Simulation summary

With GGA-PBE, we obtain for LaAl3O6 (space group R3) (on the lattice of InAl3O6) a calculated band gap of 4.9 eV. Calculations on ordered Ga0.5Al0.5N (space group P3m1, trigonal) (under biaxial strain of +0.75% in the (0001) plane) with GW (G₀W₀@PBE) yield a calculated band gap of 3.8 eV. Calculations on Th2BiO2I (space group P4mm) with GGA-PBEsol yield a calculated band gap of 0.0 eV. With GGA-PBE, we obtain for Ag3CuCo2Sn2 (space group Amm2) a calculated band gap of 0.0 eV. Calculations on In6SbAs2P3 (space group P31m, trigonal) (under biaxial strain of -1% in the (0001) plane) with PBEsol0 yield a calculated band gap of 1.0 eV. Calculations on Zn2SSe (space group P-4m2) (P-4m2 order with 67% unlike pairs) with GGA-PBEsol yield a calculated band gap of 1.5 eV. With GGA-PBEsol, we obtain for CrTiCN (space group Cm, monoclinic) (+2.4% [001]/[010] shear strain) a calculated band gap of 0.0 eV. With SCAN, we obtain for LuNbO4 (space group P-4m2, tetragonal) (at 8 GPa) a calculated band gap of 1.6 eV. With LAK, we obtain for TiHfCN (space group P4/mmm) (-0.8% biaxial strain in the (100) plane) a calculated band gap of 0.0 eV. With LDA+SOC, we obtain for ordered Sn0.5Ge0.5 (space group Pmm2, orthorhombic) (-3% axial strain in the [010] direction) a calculated band gap of 0.0 eV. Calculations on MoSeTe (space group P-6m2, hexagonal) (under biaxial strain of -1.5% in the (0001) plane) with LDA yield a calculated band gap of 0.4 eV. With GGA-PBE, we obtain for ZnGe4S5 (space group I4/mmm, tetragonal) a calculated band gap of 0.0 eV. With GGA-PBE, we obtain for NbWTi2O8 (space group Imm2, orthorhombic) (+1% axial strain in the [010] direction) a calculated band gap of 0.0 eV. With GFN1-xTB (tight binding), we obtain for a 2D slab of ordered W0.5Mo0.5Se2 (uniaxially strained by +1.5% along a shortest lattice vector) a calculated band gap of 1.6 eV. With HSE, we obtain for CsLiO (space group Cmcm, orthorhombic) a calculated band gap of 2.8 eV. Calculations on 14H-SiC with r²SCAN yield a calculated band gap of 2.2 eV. In the lab, SiC (2H, P63mc) shows a band gap of 3.3 eV. Calculations on Ti3BC2 (space group I4/mmm) (at 16 GPa) with optB88-vdW yield a calculated band gap of 0.0 eV. With PBE+D3(BJ), we obtain for AlInGa2Sb4 (space group Pm, monoclinic) (under biaxial strain of +1.6% in the (001) plane) a calculated band gap of 0.0 eV. Calculations on GaAs with HSE yield a calculated band gap of 1.3 eV. As measured, GaAs (F-43m) has a band gap of 1.43 eV (zincblende). With r2SCAN+D3(BJ), we obtain for In3AlN4 (space group R3m) (-3% biaxial strain in the (10-10) plane, other dimensions held) a calculated band gap of 0.6 eV. With PW91, we obtain for ordered Sn0.5Ge0.5N (space group Ima2, orthorhombic) (biaxially strained by +1.5% in the (001) plane, cell otherwise fixed) a calculated band gap of 0.7 eV. Calculations on PbSb2O6 (space group R-3m) (at 1.5 GPa) with GGA-PBEsol yield a calculated band gap of 2.3 eV. Experiment gives PbSb2O6 (P-31m) an optical gap of 3.54 eV (taking the edge as indirect, at an unstated temperature, by diffuse reflectance, on a powder). Calculations on CsPbClBr2 (space group P4/mmm, tetragonal) with HSE yield a calculated band gap of 2.6 eV. In the lab, CsPbClBr2 (phase not stated) shows a band gap of 2.57 eV (polycrystal). With MS2, we obtain for TiSnS3Se (space group P3m1, trigonal) a calculated band gap of 0.2 eV. Calculations on AgCrS2 (space group R3m, rhombohedral) (under biaxial strain of -1% in the (0001) plane) with HSEsol yield a calculated band gap of 1.8 eV. Calculations on Zr3GeO8 (space group I-42m) with HSE06@PBE yield a calculated band gap of 6.1 eV. Calculations on 1T-MoS2 (space group P-3m1) with LAK yield a calculated band gap of 0.0 eV. With HSE06@PBE, we obtain for ordered Cd0.5Zn0.5S (space group P-4m2, tetragonal) (-3% axial strain in the [100] direction) a calculated band gap of 2.3 eV. Calculations on 1T-PtSe2 (space group P-3m1, trigonal) (under biaxial strain of -1.2% in the (0001) plane) with r2SCAN+rVV10 (remark: doubtful: it relaxed to a cell whose proportions differ from the given one's by over 8%) yield a calculated band gap of 0.1 eV. When PtSe2 (1T, P-3m1) is measured, the band gap is 0.62 eV (film, bilayer, scanning tunneling spectroscopy). With optB88-vdW, we obtain for Ge3S4Se2 (space group P-3m1, trigonal) a calculated band gap of 0.0 eV. Calculations on Sn2OH2 (space group C2/m, monoclinic) (under biaxial strain of +0.75% in the (010) plane) with HSE06@PBE yield a calculated band gap of 0.8 eV. With r2SCAN+rVV10, we obtain for Ni2Cu3Al3 (space group C2/m, monoclinic) (under biaxial strain of +3% in the (010) plane) a calculated band gap of 0.0 eV.